Calculated properties

crystal & symmetry & case & method & remark & result & observed \\
\hline
Ce2CdHgO6 & R32 & - & PBEsol & - & computed energy gap 1.97 eV & - \\
monoclinic IrO$_{8}$Ru$_{2}$Ti & P2/m, no. 10 & - & vdW-DF2 & - & ΔE$_{f}$ -1.87 eV per atom & - \\
CoNiGeSi & Pmn21 & -1.5% uniaxial strain along [100] & rev-vdW-DF2 & - & N(E) within ~0.2 eV of E$_{F}$ 0.383 states/eV per atom & - \\
Ba2In2O5 & Ima2 & - & HSE06@PBE & - & computed lowest direct bandgap 2.282 eV & optical gap = 2.94 eV (at an unstated temperature, by diffuse reflectance spectroscopy, on a polycrystal) \\
VWCN & Pmm2 & - & PBE & - & computed energy gap 0.00 eV & - \\
triclinic GeSe$_{8}$SiSn$_{2}$ & P$\bar{1}$, no. 2 & under 1 GPa & PBEsol & - & volume per atom 23.9 Å³ per atom & - \\
C & Fd-3m & +1% biaxial strain in the (001) plane & PBEsol & without LO-TO splitting & highest-frequency Γ mode without LO–TO splitting 1290 cm-1 & unstrained C (diamond, Fd-3m): highest zone-centre phonon = 1333 cm⁻¹ (single crystal, confocal micro-Raman) \\
monoclinic Co$_{2}$NiRuSi$_{8}$ & C2/m, no. 12 & +1% (010) biaxial strain, out-of-plane dimension fixed & PBE & - & E$_{strained}$ − E$_{unstrained}$ 3.010 meV/atom; avg. in-plane stress (+ = tension) 3.492 GPa & - \\
monoclinic GeNiPdSi & P2$_{1}$/m, no. 11 & - & vdW-DF-cx & - & computed energy gap 0.00 eV & - \\
WRe3Se5Te3 & P3m1 & - & HSE06 & - & magnetic moment per atom 0.18 Bohr magnetons per atom & - \\
orthorhombic OP$_{2}$Si$_{2}$ & Cmc2$_{1}$, no. 36 & (001) in-plane biaxial strain of -1% & PBE & - & m$_{h}$* (harmonic average over directions) 0.774 m₀; E$_{strained}$ − E$_{unstrained}$ 1.567 meV/atom; avg. in-plane stress (+ = tension) -1.282 GPa & - \\
monoclinic ClIn$_{4}$O$_{4}$P & C2/m, no. 12 & - & SevenNet-l3i5 (machine-learned potential) & - & volume per atom 18.4 Å³ per atom & - \\
InBSbAs & Pmm2 & - & PBEsol & - & frequency of the lowest Γ-point optical mode (negative values denote imaginary frequencies) 37.61 cm-1 & - \\
cubic K$_{4}$S$_{4}$Sn & P$\bar{4}$3m, no. 215 & - & PBEsol & - & crystal density 2.496 g/cm³; mean distance to the closest neighbouring atom 2.756 Å; cell length a 6.450 Å; K-site bond length averaged over the 7 nearest neighbours 3.274 Å & - \\
monoclinic O$_{4}$SiSn & P2$_{1}$/c, no. 14 & uniaxial [100] strain of +2% & PET-OMAD-S (machine-learned potential) & - & E$_{strained}$ − E$_{unstrained}$ 2.827 meV/atom; axial stress under uniaxial loading (tensile positive) 4.486 GPa & - \\
trigonal MoN$_{2}$Nb & P3m1, no. 156 & - & PET-OMat-S (machine-learned potential) & - & frequency of the lowest Γ-point optical mode (negative values denote imaginary frequencies) 90.59 cm-1 & - \\
Zr10Ge7 & P-31m & on the lattice of Zr10Sn7 & BLYP & - & computed energy gap 0.00 eV & - \\
monoclinic AsNb$_{4}$P$_{3}$ & C2, no. 5 & +4.5% shear, axes [001] and [010] & r2SCAN & - & computed energy gap 0.00 eV & - \\
monoclinic Al$_{4}$MgO$_{8}$Sn & C2/m, no. 12 & - & PBEsol & - & volume per atom 10.5 Å³ per atom & - \\
monoclinic Cd$_{2}$Se$_{2}$Te$_{3}$Zn$_{3}$ & Cm, no. 8 & - & Stillinger-Weber (force field) & - & volume per atom 28.0 Å³ per atom & - \\
orthorhombic CrNaO$_{4}$Rh & Imma, no. 74 & - & r2SCAN & - & maximum atom-resolved spin moment 2.770 Bohr magnetons & - \\
L12 In$_{3}$Sc & - & cell parameters taken from YIn$_{3}$ & WC & doubtful & average Fermi velocity 5.832 10⁵ m/s & - \\
3R-MoSe$_{2}$ & - & (0001) in-plane biaxial strain of +1% & PBE+D3(BJ) & - & E$_{strained}$ − E$_{unstrained}$ 2.485 meV/atom; avg. in-plane stress (+ = tension) 2.107 GPa & - \\
hexagonal CNTa$_{2}$ & P$\bar{6}$m2, no. 187 & uniaxial [0001] strain of -1.2% & PBE & without LO-TO splitting & highest-frequency Γ mode without LO–TO splitting 688 cm-1 & - \\
trigonal CaNb$_{2}$O$_{9}$Sr$_{3}$ & P$\bar{3}$m1, no. 164 & - & LDA & - & computed lowest direct bandgap 2.836 eV & - \\
Y2Sc5GaN8 & P4/mmm & +1% biaxial strain in the (001) plane & PBEsol & - & frequency of the lowest Γ-point optical mode (negative values denote imaginary frequencies) -159.2 cm-1 & - \\
trigonal LaLuO$_{3}$ & P3m1, no. 156 & - & PBEsol & - & elastic constant C$_{33}$ 156.2 GPa; elastic constant C$_{44}$ 71.02 GPa; ν (Hill average) 0.390; longitudinal wave speed c$_{L}$ in a polycrystal 4.609 km s⁻¹; transverse elastic wave velocity in the polycrystal 1.957 km s⁻¹; Debye temperature (elastic) 271.4 K & - \\
cubic CdIn$_{2}$S$_{4}$ & - & - & PET-MAD-S 1.6 (machine-learned potential) & - & volume per atom 23.2 Å³ per atom & volume = 22.48 Å³/atom (diffraction) \\
tetragonal O$_{8}$Si$_{2}$VY & I$\bar{4}$m2, no. 119 & cell parameters taken from InSi$_{2}$VO$_{8}$ & mBJ & doubtful & m$_{h}$* (harmonic average over directions) 1.519 m₀ & - \\
trigonal AgCl$_{2}$Na & P$\bar{3}$m1, no. 164 & (0001) in-plane biaxial strain of -2.25% & PBEsol & - & cell length a 3.846 Å; c lattice constant 19.36 Å; crystal density 4.055 g/cm³; mean distance to the closest neighbouring atom 2.740 Å; shortest center-to-vertex distance in the Cl coordination polyhedron 2.719 Å; largest Cl–ligand distance in the first coordination shell 2.770 Å & - \\
Cd4Se3S & Pm-3m & -1% biaxial strain in the (001) plane & PBEsol & - & crystal density 7.003 g/cm³; mean distance to the closest neighbouring atom 2.756 Å; shortest center-to-vertex distance in the Cd coordination polyhedron 2.756 Å; largest Cd–ligand distance in the first coordination shell 2.805 Å; (001) out-of-plane strain 0.774 % & - \\
B2 AlPt & Pm$\bar{3}$m, no. 221 & (001) in-plane biaxial strain of -0.75% & PBE & - & frequency of the lowest Γ-point optical mode (negative values denote imaginary frequencies) 209.3 cm-1 & - \\